Calculated properties

Crystal; Symmetry; System; observed; Functional; Remark; Result
BiOS₂Sb; Ima2, No. 46; cell parameters taken from YBiOS₂; -; PBEsol; without LO-TO splitting; highest Γ-point phonon frequency 441 cm-1
Mg₂YZn₄; I4/mmm, No. 139; -; -; HSE06; doubtful: it includes the strain energy of another functional's geometry; heat of formation -0.2 eV/atom
HfNiS₄Zr; Cm, No. 8; -; -; PBEsol; -; "VRH shear modulus G 45.44 GPa; Young's modulus (Voigt–Reuss–Hill average) 114.7 GPa; largest normal-mode wavenumber at the simulation cell's Brillouin-zone center 387.9 cm-1; Zr₂NiS₄–Hf₂NiS₄ mixing energy (Cm endmembers as reference) 2.823 meV atom⁻¹; Poisson's ratio (Voigt–Reuss–Hill average) 0.262; longitudinal wave speed c_L in a polycrystal 4.892 km s⁻¹"
Ba₂NaSr; P4mm, No. 99; -; -; PBEsol; doubtful; intrinsic resistivity at 300 K 86 micro-ohm cm
Cl₆Na₂PbSn; R3, No. 146; -; -; r2SCAN+D3(BJ); -; calculated smallest direct gap 3.832 eV
Nb3VGa2C2; P3m1; -; -; PBEsol; -; "wavenumber of the lowest-lying optical phonon at the Brillouin zone centre (negative if imaginary) 87.20 cm-1; phonon-limited basal-plane resistivity at 300 K 19.13 micro-ohm cm; e-ph resistivity at 300 K (I ∥ c) 53.46 micro-ohm cm; dimensionless electron–phonon coupling λ_el-ph 0.361; mean free path l_e of conduction electrons at 300 K 5.656 nm"
Sc5InGaN7; R3m; -; -; r2SCAN; -; "wavenumber of the lowest-lying optical phonon at the Brillouin zone centre (negative if imaginary) 74.95 cm-1; direction-averaged lattice contribution to the thermal conductivity at 300 K 8.298 W/mK; lattice thermal conductivity perpendicular to the c axis at 300 K 9.689 W/mK; mean κ_lat of the monoisotopic crystal at T = 300 K 8.317 W/mK"
monoclinic silicon arsenide; -; under 3 GPa; SiAs (C2/m) at ambient pressure: band gap 1.45 eV (powder, diffuse reflectance); DD-PBE0; -; calculated smallest direct gap 1.018 eV
Ta2RuAl; Immm; on the lattice of Mo2RuAl; -; HSE06; -; "DOS within ~0.2 eV of E_F 0.445 states/eV per atom; average Fermi velocity 5.407 10⁵ m/s"
tellurantimony (antimony(III) telluride); -; +1.2% shear deformation between [11̄00] and [112̄0]; -; r2SCAN+D3(BJ); -; "average nearest-neighbor distance ⟨d_NN⟩ 3.024 angstrom; shortest Sb nearest-neighbour distance 2.990 angstrom; maximum first-shell bond length around antimony 3.166 angstrom"
SrMgAuAg; R3m; -; -; r2SCAN; -; heat of formation -0.5 eV/atom
Mg₃O₅Sr₂; Immm, No. 71; -; -; HSE06; -; calculated electronic band gap 3.3 eV
TaAl₃ (tantalum trialuminide); P4/mmm, No. 123; -; -; PBEsol; -; "elastic stiffness c13 45.53 GPa; elastic stiffness c33 210.6 GPa; elastic stiffness c44 37.01 GPa; Poisson's ratio (Voigt–Reuss–Hill average) 0.328; longitudinal wave speed c_L in a polycrystal 5.117 km s⁻¹; polycrystalline shear wave velocity 2.587 km s⁻¹"
B2 CoHf; -; cell parameters taken from CoIn; -; r2SCAN; -; net magnetic moment μ 0.5 Bohr magnetons per atom
K2ScBO4; I-4; -; -; AM05; -; directionally averaged hole effective mass (harmonic mean) 2.110 mₑ
FeNbTi₂V₂; C2/m, No. 12; (100) plane strained biaxially by -4.5%; -; M11-L; -; calculated electronic band gap 0.0 eV